| Crystal | Symmetry | System | experiment | Functional | Remark | Result |
|---|---|---|---|---|---|---|
| trigonal ordered In₀.₅Ga₀.₅P₀.₂₅Sb₀.₇₅ | P3m1 | (112̄0) facet, 10.8 Å slab | - | HISS+SOC | - | calculated Eg 1.44 eV |
| monoclinic GdBiO₃ | Cm | - | - | MS1 | - | largest single-site spin moment (m_max) 6.819 μB |
| ZrMoSe3Te | P3m1 | Sb substituting for Se (site 2 of 3), 1 in 12 | - | r²SCAN+rVV10 | - | energy of substitution 1.56 eV |
| triclinic Cu₈GaAl₂ | P1̄ | (100) facet, 7.1 Å slab | - | HSE06 | - | work function φ 4.27 eV |
| cubic Ru₃Sn₇ | Im3̄m | Si substituting for Sn (7-fold site), 1-in-28 replacement | - | r2SCAN | - | unit cell dimension a 9.371 Å; average distance from the dopant site to its 7 nearest neighbors 2.758 Å; lattice volume change on a per-atom basis -1.076 % |
| zinc-blende HgSe | F-43m | Ni substituting for Hg, 1 in 16 | - | PBEsol | doubtful: the moment doesn't fit the electron count, so bands are partly filled on this k-mesh | net spin magnetisation per cell 0.963 μB; largest single-site spin moment (m_max) 0.593 μB |
| scheelite-type calcium molybdate | I4₁/a | - | band gap 3.87 eV (powder, optical band gap) | PBEsol+SOC | - | calculated width of the largest electronic gap close to EF 3.360 eV; calculated energy separation between the highest filled and lowest empty states 3.360 eV |
| BaMgS₂ | - | film, in (001) orientation,, ca. 9 Å thick, in the ordered crystal's own setting | - | TASK | - | electron affinity χ 0.86 eV |
| tetragonal Pt₂CuAl₂ | P4/mbm | Fe substituting for Pt, 1-in-12 replacement | - | r²SCAN+rVV10 | - | DOS near EF (about ±0.4 eV) 0.256 states/eV per atom |
| HfTi4N5 | Immm | - | - | PET-OMat-S (machine-learned potential) | without LO-TO splitting | highest optical phonon frequency at Γ 584 cm^-1 |
| monoclinic tricobalt tetraselenide | - | - | Co0.75Se (alloy, γ): formation enthalpy -71.4 kJ/mol (873 K result recalculated to 298 K with estimated heat capacity, isopiestic vapour pressure) | SCAN | doubtful: it includes the strain energy of another functional's geometry | ΔEf -0.35 eV/atom |
| hexagonal V₄ZnGeC₂ | P6̄m2 | (112̄0) facet, 4.4 Å slab | - | r²SCAN+rVV10 | - | DOS near EF (about ±0.2 eV) 0.496 states/eV per atom |
| hexagonal NaBeP | P6₃/mmc | (112̄0) facet, 9.2 Å slab | - | HSE06 | - | electron affinity χ 2.69 eV |
| monoclinic lanthanum diselenide (LaSe₂) | C2/m | Sb substituting for Se (next to 4 La and 1 Se), 1-in-16 replacement | - | PET-OMat-S (machine-learned potential) | doubtful: the cells may differ in a second way, such as a distortion that only some of them made, so their differences needn't come from the stated change | energy of substitution 1.99 eV |
| Sc8Rh4Co2NiPd | P2/m | - | - | BEEF-vdW | doubtful: it includes the strain energy of another functional's geometry | energy relative to the composition-weighted average of Sc₄Rh₂CoPd and Sc₄Rh₂CoNi in their R3̄m forms 0.096 meV per atom |
| monoclinic La₅Ir₂Zn₅ | C2/m | (100) facet, 11.5 Å slab | - | MS-PBEl | - | work function φ 2.46 eV |